When CuAu-ordered AlGaN2 (P-4m2) (+2% biaxial strain in the (001) plane) is calculated with r²SCAN+D3(BJ) (remark: without LO-TO splitting), the maximum zone-center phonon frequency (no LO-TO splitting) is 689 cm^-1. We ran MACE-MPA-0 (machine-learned potential) on a free-standing 2D crystal of S2W (uniaxially strained by +1% along a shortest lattice vector) (remark: without LO-TO splitting) and found that its maximum zone-center phonon frequency (no LO-TO splitting) is 419 cm^-1. We ran PBE+D3(BJ) on Sb2SSeTe (R3m) (+1.5% biaxial strain in the (0001) plane, other dimensions held) (remark: without LO-TO splitting) and found that its maximum zone-center phonon frequency (no LO-TO splitting) is 222 cm^-1. When orthorhombic perovskite CrLaO3 is calculated with DFT-PBE (remark: not the ground state; without LO-TO splitting), the maximum zone-center phonon frequency (no LO-TO splitting) is 642 cm^-1. We ran DFT (LDA) on marcasite-type FeSe2 (Pnnm, #58) (+3% strain along [001], no Poisson relaxation) (remark: doubtful; without LO-TO splitting) and found that its maximum zone-center phonon frequency (no LO-TO splitting) is 318 cm^-1. When OZn (+1.8% shear deformation between [0001] and [11-20]) is calculated with DFT-PBE (remark: without LO-TO splitting), the maximum zone-center phonon frequency (no LO-TO splitting) is 511 cm^-1. Measurements on unstrained OZn (P63mc) find a highest zone-centre phonon of 551.7 cm⁻¹ (single crystal, 10 K, inelastic neutron scattering). When InKSe2 (P-4m2, #115) is calculated with DFT-PBEsol (remark: without LO-TO splitting), the maximum zone-center phonon frequency (no LO-TO splitting) is 218 cm^-1. We ran SevenNet-0 (machine-learned potential) on FeCo9 (P-6m2) (remark: without LO-TO splitting) and found that its maximum zone-center phonon frequency (no LO-TO splitting) is 290 cm^-1. We ran SevenNet-0 (machine-learned potential) on ordered Ta0.5Nb0.5W (P2/m, #10) (remark: without LO-TO splitting) and found that its maximum zone-center phonon frequency (no LO-TO splitting) is 197 cm^-1. When 4H-Si is calculated with GFN1-xTB (tight binding) (remark: without LO-TO splitting), the maximum zone-center phonon frequency (no LO-TO splitting) is 440 cm^-1. In experiments on Si (Fd-3m), the highest zone-centre phonon is 523 cm⁻¹ (298 K, Raman scattering). We ran SevenNet-0 (machine-learned potential) on O6SnSrTi2 (Fm-3m, #225) (remark: without LO-TO splitting) and found that its maximum zone-center phonon frequency (no LO-TO splitting) is 789 cm^-1. When Mo4SSe5Te2 (Pm, #6) is calculated with PET-OMAD-S+D3(BJ) (machine-learned potential) (remark: without LO-TO splitting), the maximum zone-center phonon frequency (no LO-TO splitting) is 395 cm^-1. When LiNbO3-type MgTiO3 (R3c) is calculated with SevenNet-0+D3(BJ) (machine-learned potential) (remark: without LO-TO splitting), the maximum zone-center phonon frequency (no LO-TO splitting) is 766 cm^-1. As measured, MgTiO3 (R-3) has a highest zone-centre phonon of 714 cm⁻¹ (powder, 293 K, Raman spectroscopy). We ran MACE-MPA-0 (machine-learned potential) on NiCuAl2 (P4mm) (remark: without LO-TO splitting) and found that its maximum zone-center phonon frequency (no LO-TO splitting) is 328 cm^-1. We ran DFT-PBE on rock-salt AgCl (Fm-3m) (+1.6% uniaxial strain along [001], other dimensions held) (remark: without LO-TO splitting) and found that its maximum zone-center phonon frequency (no LO-TO splitting) is 92 cm^-1. Measurements on unstrained AgCl (Fm-3m) find a highest zone-centre phonon of 105 cm⁻¹ (290 K, far-infrared reflection). When zinc-blende PSc is calculated with PET-MAD-S 1.6+D3(BJ) (machine-learned potential) (remark: without LO-TO splitting), the maximum zone-center phonon frequency (no LO-TO splitting) is 330 cm^-1.